Calculated properties

We ran r2SCAN on Cu3Au-type NbIr3 (uniaxial strain ε = +1% along [110]) and found that its lowest optical phonon at the zone centre (negative if imaginary) is 130.1 cm⁻¹.
We ran r2SCAN on ordered In0.75Al0.25N in #38 and found that its lowest optical phonon at the zone centre (negative if imaginary) is 85.87 cm⁻¹, its mean lattice thermal conductivity at 300 K is 62.93 W/(m K) and its mean lattice thermal conductivity at 300 K with a single isotope of each element is 63.45 W/(m K).
We ran r2SCAN on ScInW2O8 in #164 (at 6 GPa) and found that its lowest optical phonon at the zone centre (negative if imaginary) is -76.64 cm⁻¹, its mean electronic relative permittivity is 3.824, its long-wavelength refractive index (mean over directions) is 1.955 and its birefringence (extraordinary less ordinary index) is -0.120.
When Ti4Pt4Sn3Si in Amm2 is calculated with PBEsol, the lowest optical phonon at the zone centre (negative if imaginary) is 79.26 cm⁻¹.
We ran PBEsol on WCu4 in #166 and found that its lowest optical phonon at the zone centre (negative if imaginary) is 63.87 cm⁻¹.
We ran Stillinger-Weber (force field) on Cd5SeTe4 in Imm2 and found that its lowest optical phonon at the zone centre (negative if imaginary) is 46.72 cm⁻¹.
In experiments on KNbO3 (Amm2), the electronic permittivity is 4.5 (single crystal, at 1060 nm, square of refractive index at 1.06 um). In experiments on KNbO3 (amorphous), the refractive index is 2.119 (barrier layer amorphised by He ion implantation, waveguide mode profiling). In experiments on KNbO3 (orthorhombic, Amm2), the size of the birefringence is 0.1323 (single crystal, at 1064 nm). We ran LDA on tetragonal perovskite potassium niobium oxide and found that its lowest optical phonon at the zone centre (negative if imaginary) is -88.76 cm⁻¹, its mean electronic relative permittivity is 6.007, its long-wavelength refractive index (mean over directions) is 2.451 and its birefringence (extraordinary less ordinary index) is -0.138.
We ran r2SCAN on Nb2MoO8 in #1 (+1.6% equibiaxial strain in (001)) and found that its lowest optical phonon at the zone centre (negative if imaginary) is 62.92 cm⁻¹, its mean electronic relative permittivity is 4.669 and its long-wavelength refractive index (mean over directions) is 2.161.
When Sc2O3 (Ia-3) is measured, the electronic permittivity is 3.96 (square of refractive index) and the refractive index is 1.96 (polycrystal, at 1060 nm). When scandia in #12 is calculated with r2SCAN, the lowest optical phonon at the zone centre (negative if imaginary) is 104.4 cm⁻¹, the mean electronic relative permittivity is 4.278 and the long-wavelength refractive index (mean over directions) is 2.068.
We ran r2SCAN on Sn2Se in #194 and found that its lowest optical phonon at the zone centre (negative if imaginary) is -93.43 cm⁻¹.
When Sr2TiRuO6 in #87 (at 5 GPa) is calculated with r2SCAN, the lowest optical phonon at the zone centre (negative if imaginary) is 33.27 cm⁻¹.
We ran PET-OMat-S (machine-learned potential) on ordered Cd0.25Hg0.25Zn0.5Te in #8 and found that its lowest optical phonon at the zone centre (negative if imaginary) is 25.01 cm⁻¹.
When Mg2ScPd3 in P4/mmm (+1.5% uniaxial strain along [110]) is calculated with r2SCAN, the lowest optical phonon at the zone centre (negative if imaginary) is 84.94 cm⁻¹.
When Nb4CuGaC2 in #187 is calculated with PBEsol, the lowest optical phonon at the zone centre (negative if imaginary) is 73.12 cm⁻¹, the resistivity from phonons at 300 K (in the basal plane) is 53.86 μΩ cm, the resistivity from phonons at 300 K (along c) is 154.4 μΩ cm, the electron-phonon coupling constant λ is 0.653 and the electrons' mean free path at 300 K is 4.020 nm.
When CaLa2ZrO6 in R3 is calculated with r2SCAN, the lowest optical phonon at the zone centre (negative if imaginary) is 113.3 cm⁻¹, the mean electronic relative permittivity is 4.197, the long-wavelength refractive index (mean over directions) is 2.049 and the birefringence (extraordinary less ordinary index) is -0.063.
When Nb4Rh in #87 is calculated with vdW-DF-cx, the lowest optical phonon at the zone centre (negative if imaginary) is 137.7 cm⁻¹.
When ordered Zn2Se0.5S0.5Po in #82 (uniaxial strain ε = +2% along [110]) is calculated with PBEsol, the lowest optical phonon at the zone centre (negative if imaginary) is 48.99 cm⁻¹.
When K2YO6I in #225 (+2% equibiaxial strain in (001)) is calculated with HSE06, the lowest optical phonon at the zone centre (negative if imaginary) is 111.4 cm⁻¹.
We ran GFN1-xTB (tight binding) on In5P2As2Sb in I-4m2 and found that its lowest optical phonon at the zone centre (negative if imaginary) is -26.92 cm⁻¹.
When SrCdSi in #194 (lattice parameters set to SrZnSi values) is calculated with HSE06, the lowest optical phonon at the zone centre (negative if imaginary) is 78.70 cm⁻¹.
When Li2LaScTe4 in #10 is calculated with PET-MAD-S 1.6 (machine-learned potential), the lowest optical phonon at the zone centre (negative if imaginary) is 48.55 cm⁻¹.
When ordered In0.5Ga0.5As0.75Sb0.25 in #156 (+0.5% equibiaxial strain in (0001)) is calculated with PET-OMat-S (machine-learned potential), the lowest optical phonon at the zone centre (negative if imaginary) is 31.70 cm⁻¹.
When ordered InP0.2Sb0.8 in #82 is calculated with PBEsol, the lowest optical phonon at the zone centre (negative if imaginary) is 47.43 cm⁻¹.
We ran PBEsol on In3AlP3As in Pmm2 and found that its lowest optical phonon at the zone centre (negative if imaginary) is 54.06 cm⁻¹.
When Ba2IrNiO6 in #225 (+2% equibiaxial strain in (001)) is calculated with HSE06, the lowest optical phonon at the zone centre (negative if imaginary) is 107.6 cm⁻¹.
When Ga4BAs5 in #119 (lattice parameters set to Ga4BP5 values) is calculated with r2SCAN, the lowest optical phonon at the zone centre (negative if imaginary) is 55.27 cm⁻¹.
When SrCu3Ga in #107 is calculated with PBEsol, the lowest optical phonon at the zone centre (negative if imaginary) is 30.05 cm⁻¹.
When graphite (C) in P63/mmc (+2% uniaxial strain along [1-100]) is calculated with GFN1-xTB (tight binding), the lowest optical phonon at the zone centre (negative if imaginary) is 22.74 cm⁻¹.
When α-boron suboxide (at 4 GPa) is calculated with r2SCAN, the lowest optical phonon at the zone centre (negative if imaginary) is 387.2 cm⁻¹, the mean lattice thermal conductivity at 300 K is 268.4 W/(m K), the lattice thermal conductivity across the c axis at 300 K is 294.8 W/(m K), the lattice thermal conductivity along the c axis at 300 K is 215.8 W/(m K) and the mean lattice thermal conductivity at 300 K with a single isotope of each element is 310.0 W/(m K).
When L12 TiCo3 in Pm-3m (+2.4% biaxial strain in the (110) plane) is calculated with PBEsol, the lowest optical phonon at the zone centre (negative if imaginary) is 164.7 cm⁻¹.
When PtSi4C4Sn in #156 is calculated with r2SCAN, the lowest optical phonon at the zone centre (negative if imaginary) is 52.92 cm⁻¹.
When Ca3CoC4 in #12 (+1% biaxial strain in (100), no Poisson relaxation) is calculated with PBEsol, the lowest optical phonon at the zone centre (negative if imaginary) is 73.59 cm⁻¹.